Computed values

crystal; space group; system; functional; remark; result; observed
ReNi8; I4/mmm; -; DFT-r2SCAN; -; "density 11.16 g/cm³; mean distance to the nearest neighbour 2.466 Å; lattice constant a 7.426 Å; lattice constant c 3.540 Å; mean distance from the Re site to its 12 nearest neighbours 2.478 Å"; -
YCuAu4; R3m; -; PET-MAD-S 1.6 (machine-learned potential); -; "shear modulus (Hill average) 29.37 GPa; Young's modulus (Hill average) 81.37 GPa; elastic constant C11 154.2 GPa; elastic constant C12 95.58 GPa; elastic constant C13 98.72 GPa; elastic constant C33 171.0 GPa"; -
fcc Ag; -; +0.8% axial strain in the [111] direction; WC; -; volume 16.9 Å³ per atom; unstrained Ag (Fm-3m): volume 17.05 Å³/atom (293 K, diffraction)
Y3AgAuIn; I4/mmm; -; LAK; -; density of states within about 0.4 eV of the Fermi level 0.620 states/eV per atom; -
D019 WIr₃; No. 194; -; optB88-vdW; doubtful: it includes the strain energy of another functional's geometry; formation energy -0.35 eV per atom; -
BaSr₃SbBr₅; No. 44; -; PET-OMat-S+D3(BJ) (machine-learned potential); -; bulk modulus 24 GPa; -
CsOsF₆; No. 148; -1.5% axial strain in the [1-100] direction; DFT-r2SCAN; -; lowest optical phonon at the zone centre (negative if imaginary) 65.11 cm⁻¹; -
Ge₂N₂O; No. 36; +2% axial strain in the [010] direction; DFT-r2SCAN; without LO-TO splitting; highest zone-center phonon frequency 913 cm⁻¹; -
InB₃N₄; No. 8; (001) biaxial strain, ε = -1%; DFT-HSE06; -; calculated band gap 1.71 eV; -
K₃AuS₂; No. 167; -; DFT-r2SCAN; -; volume 31.6 Å³ per atom; -
In4AlPAs4; I-4m2; -; DFT-r2SCAN; -; "lowest optical phonon at the zone centre (negative if imaginary) 47.37 cm⁻¹; mean lattice thermal conductivity at 300 K 19.26 W/(m K); lattice thermal conductivity across the c axis at 300 K 22.13 W/(m K); mean lattice thermal conductivity at 300 K with a single isotope of each element 19.30 W/(m K)"; -
ordered TiPtGe₀.₅Si₀.₅; No. 160; -; DFT-PBEsol; -; "hole mass (harmonic mean over directions) 0.716 m_e; shear modulus (Hill average) 68.75 GPa; Young's modulus (Hill average) 182.2 GPa; elastic constant C11 278.8 GPa; elastic constant C12 128.0 GPa"; -